{"compound": "In2Ga2N3F3", "space_group": "R3", "method": "LDA", "remark": "doubtful", "hole effective mass (harmonic mean over directions) [m_e]": 0.486}
{"compound": "W3MoSe8", "space_group": "Imm2", "system": "biaxial ε∥ = -0.8%, (010) plane", "method": "GFN1-xTB (tight binding)", "average volume per atom [Å^3/atom]": 18.8}
{"compound": "Pb3CdSn2Te6", "space_group": "Cmmm", "method": "WC", "remark": "doubtful", "DOS near EF (about ±0.4 eV) [states/eV per atom]": 0.110}
{"compound": "MnP-type nickel monosilicide", "space_group": "Pnma", "method": "SevenNet-0 (machine-learned potential)", "average volume per atom [Å^3/atom]": 12.2, "experiment": "volume = 12.09 Å³/atom (diffraction)"}
{"compound": "InGa2BP4", "space_group": "P3m1", "system": "P3m1 order with 40% unlike pairs", "method": "PBE", "energy difference ΔE with respect to the P3m1 arrangement having 20% dissimilar-atom pairs [meV per atom]": -0.859}
{"compound": "ZrTaGe2", "space_group": "Pmm2", "system": "at the lattice parameters of TiTaGe2", "method": "MS2", "theoretical E_gap [eV]": 0.00}
{"compound": "2H-aluminum phosphide", "method": "GFN1-xTB (tight binding)", "G_VRH [GPa]": 37.04, "polycrystalline Young's modulus (Hill) [GPa]": 94.19, "elastic constant C11 [GPa]": 122.6, "elastic constant C12 [GPa]": 48.26, "elastic constant C13 [GPa]": 33.94, "elastic constant C33 [GPa]": 140.7}
{"compound": "ScAlN2", "space_group": "P-6m2", "system": "sheared by +4.5% between the [1-100] and [0001] axes", "method": "GW (G0W0 from PBE)", "theoretical smallest direct gap [eV]": 2.673}